Computed values

## Ru2Pt (#71)
HISS results
density of states within about 0.2 eV of the Fermi energy: 0.546 states/eV per atom
average v_F: 6.565 10⁵ m/s

## Na3LuBr6 (R3)
LDA results
calculated energy band gap: 4.12 eV

## CdN6 (#5), at a pressure of 15 GPa
PBEsol results
remark: without LO-TO splitting
ω_max(Γ): 2236 1/cm

## LaPd2Ga3 (#191)
HSE06 results
volume: 18.4 Å3/atom
expt.: volume 18.29 Å³/atom (diffraction)